Calculated properties

| Compound | Symmetry | Case | Method | Remark | Computed smallest direct gap [eV] | observed |
|---|---|---|---|---|---|---|
| tetragonal copper(I) orthovanadate (Cu$_3$VO$_4$) | I$\bar{4}$2m | - | DFT-PBE | doubtful: the gap is so narrow that the bands may be crossed or inverted | 0.252 | optical gap = 1.17 eV (roughly, at an unstated temperature, by diffuse reflectance, on a powder) |
| BN | P-6m2 | +1.6% biaxial strain in the (0001) plane, other dimensions held | DFT (LDA) | - | 4.145 | BN (hexagonal (layered), P63/mmc): smallest direct gap = 6.42 eV (film, 300 K, photocurrent excitation spectroscopy) |